Simulation summary

Sn2Ag2Sr3P4 (space group P-3m1, #164) by DFT-PBEsol -> minimum optical phonon frequency ω_min at the Γ point (imaginary modes negative) 40.49 cm⁻¹
gallium (Ga) (space group R-3m, #166) by DFT-r2SCAN -> minimum optical phonon frequency ω_min at the Γ point (imaginary modes negative) 46.98 cm⁻¹
Sn2CuBa (space group R-3m, #166) by DFT-r2SCAN -> minimum optical phonon frequency ω_min at the Γ point (imaginary modes negative) 74.95 cm⁻¹, basal-plane ρe-ph at 300 K 21.59 uOhm cm, phonon-limited resistivity along the c axis at 300 K 37.17 uOhm cm, EPC constant λ 0.329, mean free path le of conduction electrons at 300 K 10.24 nm
Sn4O (space group Pm-3m, #221) by MACE-MPA-0 (machine-learned potential) -> minimum optical phonon frequency ω_min at the Γ point (imaginary modes negative) -157.5 cm⁻¹
Cu2GaBS4 (space group I-4), +4.5% uniaxial strain along [100] by DFT-r2SCAN -> minimum optical phonon frequency ω_min at the Γ point (imaginary modes negative) 79.69 cm⁻¹
Hf2Na2O5 (space group C2/m, #12), under uniaxial strain of +1.5% in the [100] direction by DFT-PBEsol -> minimum optical phonon frequency ω_min at the Γ point (imaginary modes negative) 50.70 cm⁻¹, mean electronic dielectric constant ε∞ 3.047, long-wavelength refractive index n∞ averaged over polarisation directions 1.746
CaInAlGe2 (space group P3m1) by DFT-r2SCAN -> minimum optical phonon frequency ω_min at the Γ point (imaginary modes negative) 68.88 cm⁻¹
TiZrP2O (space group C2/m, #12) by DFT-r2SCAN -> minimum optical phonon frequency ω_min at the Γ point (imaginary modes negative) 97.19 cm⁻¹
sodium ozonide (NaO3) (space group P2_1, #4), under uniaxial strain of +1% in the [001] direction by DFT-r2SCAN -> minimum optical phonon frequency ω_min at the Γ point (imaginary modes negative) 82.80 cm⁻¹
In4SSe (space group C2/m, #12) by vdW-DF-cx -> minimum optical phonon frequency ω_min at the Γ point (imaginary modes negative) 33.91 cm⁻¹
Ag2BaSi2 (space group I4/mmm, #139) by rev-vdW-DF2 -> minimum optical phonon frequency ω_min at the Γ point (imaginary modes negative) 69.67 cm⁻¹
AlHfBi (space group P4/nmm), on the lattice of MgHfBi by DFT-PBEsol -> minimum optical phonon frequency ω_min at the Γ point (imaginary modes negative) 54.25 cm⁻¹
barium triselenide (BaSe3) (space group P-42_1m, #113), at 1 GPa by DFT-r2SCAN -> minimum optical phonon frequency ω_min at the Γ point (imaginary modes negative) 62.04 cm⁻¹, mean phonon thermal conductivity κph at a temperature of 300 K 1.298 W/(m K), lattice thermal conductivity perpendicular to the c axis at 300 K 1.315 W/(m K), lattice thermal conductivity parallel to c (300 K) 1.264 W/(m K), average lattice thermal conductivity of the isotopically pure crystal at 300 K 1.307 W/(m K) [experiment: BaSe3 (P-421m) at ambient pressure: thermal conductivity = 1.07 W/(m K) (polycrystal, 295 K, total thermal conductivity of a semiconductor)]
CdSrBaBr6 (space group Imm2, #44) by DFT-PBEsol -> minimum optical phonon frequency ω_min at the Γ point (imaginary modes negative) -55.98 cm⁻¹, mean electronic dielectric constant ε∞ 4.040, long-wavelength refractive index n∞ averaged over polarisation directions 2.010
ZnCo4V3 (space group R-3m, #166) by DFT-r2SCAN -> minimum optical phonon frequency ω_min at the Γ point (imaginary modes negative) 145.2 cm⁻¹
AlRu5W2 (space group Amm2, #38) by DFT-PBEsol -> minimum optical phonon frequency ω_min at the Γ point (imaginary modes negative) 83.68 cm⁻¹, EPC constant λ 0.524, mean free path le of conduction electrons at 300 K 3.068 nm